Simulation summary

Q: What does optB88-vdW give for a (10-10) slab of IrTe2 in P-3m1 (13.6 Å film)?
A: The surface energy is 0.90 J/m².

Task: estimate the r2SCAN result for a (110) slab of SnGe in F-43m (8.8 Å film, hydrogen-capped).
Answer: computed band gap 0.83 eV

Task: estimate the PBE+rVV10L result for a two-dimensional crystal of TaWS4 in Pmma (1 layer) (remark: doubtful: it includes the strain energy of another functional's geometry).
Answer: formation energy -0.94 eV per atom

Q: What does PBEsol give for a Hg atom occupying an Al lattice site (site 1 of 2) in rhombohedral Al4C3 (1 in 16)?
A: The substitution energy is 5.15 eV.

Q: What does PBEsol give for a neutral Te-on-Se antisite (6-fold site) in a sheet of Sb4SSe2Te3 (20-atom cell) (remark: doubtful)?
A: The electron affinity is 4.14 eV.

Q: What does HSE06@PBE give for GeO2 in I41/amd?
A: The computed widest gap near the Fermi level is 3.705 eV and the computed gap between filled and empty levels is 3.705 eV.
In experiments on GeO2 (rutile, P42/mnm), the band gap is 4.68 eV (10 K, optical absorption).

Task: estimate the PBEsol result for Mg2SSe in P3m1.
Answer: computed band gap 2.64 eV

Q: What does PBEsol give for InGaAlN3 in Cm (under +1.5% of biaxial strain in the (11-20) plane)?
A: The computed widest gap near the Fermi level is 1.003 eV and the computed gap between filled and empty levels is 1.003 eV.

Task: estimate the LDA result for Sc4AsP3 in Pm-3m.
Answer: transverse speed of sound in a polycrystal 4.144 km/s and elastic Debye temperature 521.4 K

Q: What does PBE0@PBE give for Al2PAs in R3m (under +4.5% of biaxial strain in the (0001) plane ({111} on the underlying cubic axes))?
A: The computed widest gap near the Fermi level is 2.510 eV and the computed gap between filled and empty levels is 2.510 eV.

Task: estimate the WC result for HfZrTiN3 in I4mm (remark: doubtful: it includes the strain energy of another functional's geometry).
Answer: formation energy -2.13 eV per atom

Task: estimate the PBEsol result for a (001) slab of CrB-type NbB (7.9 Å film).
Answer: mean distance to the nearest neighbour 2.056 Å, distance between the film's outermost nuclei 6.170 Å and shortest distance between two atoms 1.764 Å

Task: estimate the PBEsol result for an As atom occupying a Se lattice site in selenospinel CuRh2Se4 (12.5% As).
Answer: lattice constant a 10.19 Å, mean distance from the doped site to its 4 nearest neighbours 2.395 Å and change in volume per atom -1.166 %

Q: What does r2SCAN give for Ni3Sn2Sb2 in C2/m (remark: doubtful: it includes the strain energy of another functional's geometry)?
A: The formation energy is -0.12 eV per atom.

Task: estimate the LDA result for TiZrNbN3 in Fmm2.
Answer: density of states within about 0.4 eV of the Fermi level 0.436 states/eV per atom

Task: estimate the optB88-vdW result for K6Au2Si5Ge3 in Pm (remark: doubtful: it includes the strain energy of another functional's geometry).
Answer: energy of mixing from K3AuGe4 and K3AuSi4 in the Pmmn structure 7.215 meV/atom

Q: What does vdW-DF-C09 give for a (11-20) slab of InAlSbAs in P3m1 (10.9 Å film) (remark: doubtful: it includes the strain energy of another functional's geometry)?
A: The surface energy is 0.63 J/m².

Task: estimate the PBEsol result for a Sn atom occupying a Nb lattice site in WC-type NbN (under +0.75% of biaxial strain in the (0001) plane, 12.5% Sn).
Answer: lattice constant a 2.956 Å, lattice constant c 2.898 Å, mean distance from the doped site to its 6 nearest neighbours 2.363 Å and change in volume per atom 1.760 %

Task: estimate the r2SCAN+D3(BJ) result for the neutral Cl vacancy in high-pressure rhombohedral KO3Cl (45-atom cell, from the pure elements) (remark: doubtful: it includes the strain energy of another functional's geometry).
Answer: formation energy 1.72 eV

Task: estimate the PET-OMat-S (machine-learned potential) result for a (100) slab of monoclinic InGaO3 in C2/m (19.1 Å film).
Answer: surface energy 0.39 J/m²

Q: What does LDA (VWN) give for PbBr2 in Pnma?
A: The computed band gap is 2.28 eV.

Q: What does WC give for Hf3Zr3N4 in Cm?
A: The density of states within about 0.4 eV of the Fermi level is 0.464 states/eV per atom.

Q: What does HSE06@PBE give for a sheet of WMoS4 in Cm (1 layer)?
A: The computed smallest direct gap is 2.348 eV.
As measured, bulk Mo0.5W0.5S2 (alloy, 2H, P63/mmc) has a smallest direct gap of 1.94 eV (80 K, reflectance spectroscopy).

Q: What does LAK give for GeSiN2O in P21?
A: The computed widest gap near the Fermi level is 4.604 eV and the computed gap between filled and empty levels is 4.604 eV.